First-principles data

We ran PET-OMat-S (machine-learned potential) on Li substituting for Ti in ZrTiSe4 (P2/m) (1 in 4) (remark: doubtful: it includes the strain energy of another functional's geometry) and found that its substitution energy is 2.88 eV.
When the (100) facet of Ni3Cu7 (C2/m, #12) (12.4 Å thick layer) is calculated with LDA (remark: doubtful: it includes the strain energy of another functional's geometry), the surface energy σ is 2.88 J/m2.
We ran r²SCAN on the (100) facet of V2Sn (I4/mmm, #139) (4.8 Å thick layer) and found that its surface energy σ is 2.06 J/m2.
When TiTa2Mo3 (P4/mmm) is calculated with PET-OMat-S (machine-learned potential), the K0 is 198 GPa.
When Ir_Cu in delafossite copper indium oxide (sublattice concentration 1/13) is calculated with rMS-RPBEl, the net spin magnetisation per cell is 2.046 μ_B and the largest atomic spin magnetic moment is 1.516 μ_B.
When the (101) facet of Ta4FePt (P4/mcc, #124) (3.9 Å thick layer) is calculated with HSE06, the DOS within ~0.2 eV of EF is 0.533 states/eV per atom.
We ran HSE06 on Co4Hf2SiGe3 (Amm2, #38) and found that its mean atomic volume is 13.8 Å3/atom.
When La3Cu4Al4 (I-42m, #121) is calculated with vdW-DF3-opt2, the DOS within ~0.4 eV of EF is 0.589 states/eV per atom.
When Sn substituting for Ge in CaRh6Ge3Sb (P-6m2) (1 in 9) is calculated with BEEF-vdW, the DOS within ~0.4 eV of EF is 0.412 states/eV per atom.
When a two-dimensional structure of Cu2ZrS3 is calculated with mTASK, the computed maximum bandgap in the neighbourhood of the Fermi energy is 1.254 eV and the computed energy separation between the highest filled and lowest empty states is 1.254 eV.
Experimentally, MnPt3 (Pm-3m) has a volume of 14.83 Å³/atom (diffraction). When L12 MnPt3 is calculated with r²SCAN, the mean atomic volume is 14.9 Å3/atom.
In experiments on CoPt (P4/mmm), the ordered moment is 1.7 μB (for Co, on a powder). We ran optB88-vdW on fct CoPt and found that its DOS within ~0.4 eV of EF is 1.219 states/eV per atom, its spin polarization near EF is -55.00 % and its largest atomic spin magnetic moment is 1.820 μ_B.
When Hf_Mo in cubic BaMoO3 (sublattice concentration 1/8) is calculated with r²SCAN, the DOS within ~0.4 eV of EF is 0.379 states/eV per atom.
When Ca_Pd in delafossite PdCoO2 (R-3m, #166) (sublattice concentration 1/7) is calculated with r²SCAN, the substitution energy is -2.77 eV.
When the (0001) surface of Mg3YSc3 (P63/m) (10.5 Å film) is calculated with HSE06, the DOS within ~0.2 eV of EF is 1.222 states/eV per atom.
When Hf_Y in YCuO3 (Pnma, #62) (sublattice concentration 1/8) is calculated with PBEsol (remark: doubtful: the moment doesn't fit the electron count, so bands are partly filled on this k-mesh), the computed energy separation between the highest filled and lowest empty states is 0.000 eV.
We ran PET-OMat-S (machine-learned potential) on Au_Pt in BaPtCu (P-6m2, #187) (sublattice concentration 1/8) and found that its substitution energy is 0.05 eV.
We ran LDA on a two-dimensional structure of cupric bromide (C2/m, #12) (2 ML) and found that its cleaving energy is 0.28 J/m2.
When P_As in Cs2Al2As2O9 (P-1, #2) (sublattice concentration 1/8) is calculated with HSE06, the computed maximum bandgap in the neighbourhood of the Fermi energy is 5.905 eV and the computed energy separation between the highest filled and lowest empty states is 5.905 eV.
When the (010) facet of ScIn2GaN4 (Cm, #8) (6.4 Å thick layer) is calculated with PBEsol, the surface energy σ is 1.78 J/m2.
When In_Fe in iron digermanide (I4/mcm, #140) (sublattice concentration 1/8) is calculated with MACE-MPA-0 (machine-learned potential), the substitution energy is 1.61 eV.
We ran r²SCAN on Mn_Al[0] (next to 9 Al and 2 Co) in MnCoAl12 (Amm2, #38) (42 atoms per supercell, pure elements as reference) (remark: doubtful) and found that its formation energy is -0.46 eV.
We ran r²SCAN on a neutral F vacancy (site 3 of 3) in ScInCrF6 (C2) (27-atom cell) and found that its net spin magnetisation per cell is 13 μ_B and its largest atomic spin magnetic moment is 3.495 μ_B.
We ran rev-vdW-DF2 on SnGeSe2S (P21, #4) and found that its mean atomic volume is 26.5 Å3/atom.
We ran r2SCAN+D3(BJ)-ATM on Te_I[0] in Cs4TeHI (I4mm, #107) (35-site supercell) and found that its net spin magnetisation per cell is 1 μ_B and its largest atomic spin magnetic moment is 0.132 μ_B.
We ran HSEsol on the (110) facet of Ca2PtPd (Fm-3m, #225) (7.3 Å thick layer) and found that its computed E_gap is 0.00 eV.
When Co_Bi in trirutile-type MgBi2O6 (sublattice concentration 1/8) is calculated with r2SCAN-L (remark: doubtful: it includes the strain energy of another functional's geometry), the substitution energy is 1.71 eV.
When the (010) facet of BaCu2HfSe4 (I222, #23) (11.5 Å thick layer) is calculated with r²SCAN, the ionization energy is 5.65 eV.
We ran PET-MAD-S 1.6 (machine-learned potential) on ScPt3Al2 (P63/mmc, #194) (remark: without LO-TO splitting) and found that its maximum zone-center phonon frequency (no LO-TO splitting) is 332 cm^-1.
When Zn substituting for Al in IrAl2O6 (P42/mnm) (1 in 8) is calculated with PBEsol, the DOS within ~0.4 eV of EF is 0.453 states/eV per atom.
We ran r2SCAN+SOC on the (110) facet of Ti2NbRh3 (P4/mmm, #123) (4.1 Å thick layer) and found that its vacuum work function is 4.22 eV.
We ran LDA on a two-dimensional structure of TiSnPtS6 (R3, #146) (4 ML) and found that its harmonic average of the effective mass of holes over crystal directions is 2.503 m_e.